1. CaMgP2Se6, neutral magnesium on the selenium site (Mg_Se) in a sheet, relative to the pure elements, supercell of 30 atoms: AM05 (remark: doubtful: it includes the strain energy of another functional's geometry) E_form 1.90 eV
2. Pt2B (#194), titanium incorporated on the platinum sublattice (Ti_Pt), 1 in every 16 substituted: HISS+SOC N(E) within ~0.4 eV of E_F 0.301 states/eV per atom
3. inverse Heusler Fe2CoSi: DFT-r2SCAN cell parameter a 5.566 angstrom, crystallographic density D_x 7.654 g/cc, average nearest-neighbour interatomic distance 2.410 angstrom, minimum nearest-neighbour distance 2.410 angstrom [experiment: a = 5.64 Å (polycrystal, 295 K, powder X-ray diffraction)]
4. V5W11 (#123), neutral tungsten monovacancy (v_W) (site 4 of 4), vanadium-rich, 32 atoms/cell: DFT-PBEsol E_form 4.11 eV
5. Pt2Te (P63/mmc), (0001) surface, 4.3 Å film: mBEEF electron work function 5.12 eV
6. Ba3Ru2BiO9 (P-3m1), neutral O vacancy (next to 2 Ru), 30-atom cell: DFT-r2SCAN mean radial displacement of the defect's first coordination shell (positive outward) 0.080 angstrom, largest atomic shift in the host crystal 0.245 angstrom
7. La2Y2Ge2O(100) surface (#139), 9.1-Å-thick slab: r2SCAN+D3(BJ)-ATM γ_surf 1.17 J/m2
8. Ni5Al, thin (010)-oriented layer, t_film ≈ 11 Å, surface ∥ parent {110}_cubic, outermost Ni → Co: DFT-HSE06 (remark: doubtful) electron work function 4.27 eV
9. Al2B6N5P3 (#156): PET-OMat-S (machine-learned potential) elastic constant C44 116.4 GPa, Poisson's ratio (Hill) 0.229
10. W2SSe3 (P3m1), neutral W interstitial, 48-atom cell, from the pure elements: DFT (LDA) (remark: doubtful: it includes the strain energy of another functional's geometry) E_form 4.96 eV
11. MgHgS2(010) surface (#8), 6.2-Å-thick slab: SCAN+rVV10 (remark: doubtful: it includes the strain energy of another functional's geometry) γ_surf 0.56 J/m2
12. MnSbTe (#156): rVV10 E_f 0.01 eV per atom
13. Sr2SnSb2 (#127), neutral antimony on the tin site (Sb_Sn), relative to the pure elements, supercell of 30 atoms: DFT-r2SCAN E_form -0.07 eV
14. LaRh2GaGe (#107), tin incorporated on the gallium sublattice (Sn_Ga), 1 in every 5 substituted: r2SCAN+D3(BJ)-ATM+SOC N(E) within ~0.4 eV of E_F 0.470 states/eV per atom
15. wolframite-type MgWO4 (P2/c): DFT-r2SCAN mean atomic volume 10.9 A^3/atom [experiment: volume = 10.98 Å³/atom (diffraction)]
16. BaAl2S4 (P4/nbm): SevenNet-l3i5+D3(BJ) (machine-learned potential) E_f -1.60 eV per atom
17. BaAg2SiSTe3 (#1): DFT-PBEsol calculated widest band gap in the vicinity of the Fermi level 0.493 eV, calculated electronic gap between occupied and empty levels 0.493 eV
18. ZrTaSn2Se8 (#10), neutral selenium monovacancy (V_Se) (next to 2 Sn and 1 Ta), relative to the pure elements, supercell of 36 atoms: PET-OMAD-S (machine-learned potential) (remark: doubtful: it includes the strain energy of another functional's geometry) E_form 1.10 eV
19. Fe4Pd4Ni5, thin (100)-oriented layer, about 9 Å thick, orientation given in the ordered crystal's axes, with cobalt in place of the outermost iron: DFT-r2SCAN N(E) within ~0.2 eV of E_F 0.603 states/eV per atom, spin polarization near the Fermi level -61.31 %, maximum local spin moment 3.415 μ_B
20. NiAg5Cu6Sn4 (#6), neutral silver on the copper site (Ag_Cu) (next to 2 Ag, 4 Cu, 2 Ni and 4 Sn), relative to the pure elements, supercell of 32 atoms: DFT (LDA) (remark: doubtful: it includes the strain energy of another functional's geometry) E_form 0.03 eV
21. ZnS2C2O6F6 (#148), 2D form, N = 2 layers: DFT (LDA) calculated min. direct gap 6.024 eV
22. LaBi2Sb2(001) surface (#63), 4.7-Å-thick slab: HLE17 electron work function 4.17 eV
23. Mg14CuAl (#187), neutral magnesium monovacancy (V_Mg) (next to 2 Al and 10 Mg), relative to the pure elements, supercell of 48 atoms: r2SCAN+D3(BJ) (remark: doubtful) E_form 1.04 eV
24. Nb6VPd (#139): mBEEF N(E) within ~0.4 eV of E_F 1.021 states/eV per atom